Simulation summary

According to HSE06, In$_{2}$Te$_{3}$ [Imm2, orthorhombic] has a theoretical smallest direct band-gap energy E$_{g}$,dir of 0.98 eV. In the lab, In2Te3 (F-43m) shows a smallest direct gap of 1.14 eV (298 K).

At the evGW0 level, Cl$_{2}$Hg [Pnma, orthorhombic] (geometry from r2SCAN plus rVV10 nonlocal correlation) shows a theoretical smallest direct band-gap energy E$_{g}$,dir of 5.50 eV. When it is measured, the band gap is 4.4 eV.

According to PBE0, La$_{2}$O$_{2}$Te [I4/mmm, tetragonal] (based on the r2SCAN crystal structure) has a theoretical smallest direct band-gap energy E$_{g}$,dir of 3.72 eV.

At the HSE06 level, SnP2S6 [R3] shows a theoretical smallest direct band-gap energy E$_{g}$,dir of 2.52 eV.

According to PBE0, AgBiP$_{2}$S$_{6}$ [P-1, triclinic] (remark: it relaxed far from the starting structure) has a theoretical smallest direct band-gap energy E$_{g}$,dir of 2.99 eV. In the lab, AgBiP2S6 (P-1) shows a band gap of 1.7 eV (powder, 295 K, diffuse reflectance).

At the HSE06 with spin-orbit coupling level, cubic GeMg$_{2}$ (based on the r2SCAN crystal structure) shows a theoretical smallest direct band-gap energy E$_{g}$,dir of 1.68 eV. In experiments on it, the smallest direct gap is 1.64 eV (antifluorite, E0 transition at k = 0, tentative assignment, electroreflectance).

According to G0W0@r²SCAN+U, As$_{2}$Mn$_{2}$Zn [P-3m1, trigonal] (based on the r2SCAN crystal structure) has a theoretical smallest direct band-gap energy E$_{g}$,dir of 1.28 eV.

At the QSGW with the vertex level, CdCsSe$_{3}$Y [Cmcm, orthorhombic] (geometry from r2SCAN plus rVV10 nonlocal correlation) shows a theoretical smallest direct band-gap energy E$_{g}$,dir of 3.98 eV. Experimentally, it has an optical gap of 2.54 eV (for light along the 11.1 Å axis, at an unstated temperature, by optical absorption, on a single crystal).

According to HLE17, NaInSe2 [R-3m] (on the r2SCAN structure) has a theoretical smallest direct band-gap energy E$_{g}$,dir of 1.78 eV.

According to an optimally tuned hybrid with spin-orbit coupling, AsNb$_{2}$Rb$_{3}$Se$_{11}$ [Cc, monoclinic] (geometry from r2SCAN plus rVV10 nonlocal correlation) has a theoretical smallest direct band-gap energy E$_{g}$,dir of 2.31 eV.

According to vdW-DF2, rhombohedral S has a theoretical smallest direct band-gap energy E$_{g}$,dir of 1.94 eV.

According to r²SCANh, RbTbSe2 [R-3m] (on the r2SCAN+rVV10 structure) (remark: 4f levels left out) has a theoretical smallest direct band-gap energy E$_{g}$,dir of 3.57 eV.

At the B3LYP level, tetragonal BaO$_{4}$W shows a theoretical smallest direct band-gap energy E$_{g}$,dir of 6.65 eV.

At the HSE06+D3 level, I$_{6}$TeTl$_{2}$ [P2$_{1}$/c, monoclinic] shows a theoretical smallest direct band-gap energy E$_{g}$,dir of 2.18 eV. Measurements on it find an optical gap of 1.47 eV (optical).

According to HSEsol, ZnCo2O4 [Fd-3m] has a theoretical smallest direct band-gap energy E$_{g}$,dir of 3.96 eV. Experimentally, ZnCo2O4 (Fd-3m) has an optical gap of 2.26 eV (film, optical transmission).

According to HSE06, corrected for spin-orbit coupling, I$_{4}$Si [Pa-3, cubic] has a theoretical smallest direct band-gap energy E$_{g}$,dir of 3.80 eV.